Computed values

## monoclinic CsRbIn₂O₂ [Cm]
r2SCAN+D3(BJ)-ATM results
energy of formation: -1.26 eV/atom

## monoclinic Ba₂Ca₇Se₃Te₆ [Cm]
rev-vdW-DF2 results
remark: doubtful: it includes the strain energy of another functional's geometry
energy of formation: -1.83 eV/atom

## tetragonal BaMgAg [P4/nmm]
r2SCAN-L results
remark: doubtful: it includes the strain energy of another functional's geometry
energy of formation: -0.18 eV/atom

## Ti2CoGa [P4/mmm]
GGA-PBEsol results
energy of formation: -0.43 eV/atom

## tetragonal SrMg₂Zn₂ [I4/mmm]
r2SCAN+rVV10 results
energy of formation: -0.17 eV/atom

## monoclinic AlIn₂GaPAs₃ [Cm]
r²SCAN results
energy of formation: -0.44 eV/atom

## monoclinic HfZrV₂S₈ [C2/m], 2D form, 1 layer
r²SCAN results
remark: doubtful: it includes the strain energy of another functional's geometry
energy of formation: -1.35 eV/atom

## Ti2NbCN2 [I4/mmm]
LDA results
remark: doubtful: it includes the strain energy of another functional's geometry
energy of formation: -1.77 eV/atom

## Ga3AlSe4 [P3m1]
rVV10 results
energy of formation: -0.60 eV/atom

## rhombohedral In₂Al₂BAs₅ [R3m]
r2SCAN+D3(BJ)-ATM results
remark: doubtful: it includes the strain energy of another functional's geometry
energy of formation: -0.21 eV/atom

## trigonal Pb₂GeBr₆ [P3̄1m]
HSE results
remark: doubtful: it includes the strain energy of another functional's geometry
energy of formation: -0.88 eV/atom

## PdPt7Te12 [Pm]
PET-OMat-S (machine-learned potential) results
energy of formation: -0.39 eV/atom

## cubic ScNi [Pm3̄m]
MACE-MPA-0 (machine-learned potential) results
energy of formation: -0.50 eV/atom
experiment: formation enthalpy -89.4 kJ/mol (powder, direct synthesis calorimetry)

## cubic Ta₁₂IrRh₃ [Fm3̄]
OFR2 results
remark: doubtful: it includes the strain energy of another functional's geometry
energy of formation: -0.37 eV/atom

## monoclinic K₂PdCd₂Cl₈ [C2/m]
MACE-MPA-0 (machine-learned potential) results
energy of formation: -1.32 eV/atom

## rhombohedral Sr₃Au₂Al₇ [R3̄m]
r²SCAN results
remark: doubtful: it includes the strain energy of another functional's geometry
energy of formation: -0.44 eV/atom

## orthorhombic Ag₂CdGeS₄ [Pna2₁]
r²SCAN results
energy of formation: -0.47 eV/atom

## monoclinic MgCd₃Zn₂Te₃Se₃ [Cm]
GGA-PBEsol results
energy of formation: -0.55 eV/atom

## monoclinic LaCuO₃ [P2₁/c]
HSE results
energy of formation: -1.94 eV/atom

## tetragonal MgScIr₄Ga₂ [P4/mmm]
HSE results
energy of formation: -0.83 eV/atom

## orthorhombic Zr₂Zn₃ [Cmcm]
LDA results
remark: doubtful: it includes the strain energy of another functional's geometry
energy of formation: -0.24 eV/atom

## monoclinic RbCl₂F [Cm]
HSE results
energy of formation: -1.37 eV/atom

## orthorhombic BaPbSr₂Hf₂S₈ [Amm2]
vdW-DF3-opt2 results
remark: doubtful: it includes the strain energy of another functional's geometry
energy of formation: -1.78 eV/atom

## orthorhombic Zn₈S₃O₂SeTe₂ [Pmm2]
MACE-MPA-0 (machine-learned potential) results
energy of formation: -0.76 eV/atom

## orthorhombic CsRbTlSb [Imm2]
PET-OMat-S (machine-learned potential) results
energy of formation: -0.31 eV/atom

## monoclinic Sn₂Ge₆SeS₃Te₄ [Pm]
PET-OMat-S (machine-learned potential) results
energy of formation: -0.18 eV/atom

## orthorhombic Pd₁₀Au₂InBi₃ [Pmmm]
r²SCAN results
energy of formation: -0.23 eV/atom

## orthorhombic CN [Pnnm]
RPA@r2SCAN results
energy of formation: 0.45 eV/atom

## orthorhombic Ir₃RhSn₂ [Pmn2₁]
vdW-DF3-opt2 results
remark: doubtful: it includes the strain energy of another functional's geometry
energy of formation: -0.05 eV/atom

## SnSi2Se6 [C2/c]
r²SCAN results
energy of formation: -0.43 eV/atom

## tetragonal Rb₂HgO₂ [I4/mmm]
PBEsol+D3(BJ) results
remark: doubtful: it includes the strain energy of another functional's geometry
energy of formation: -1.13 eV/atom

## tetragonal Rb₂CuAuCl₂Br₄ [I4/mmm]
r²SCAN results
energy of formation: -1.21 eV/atom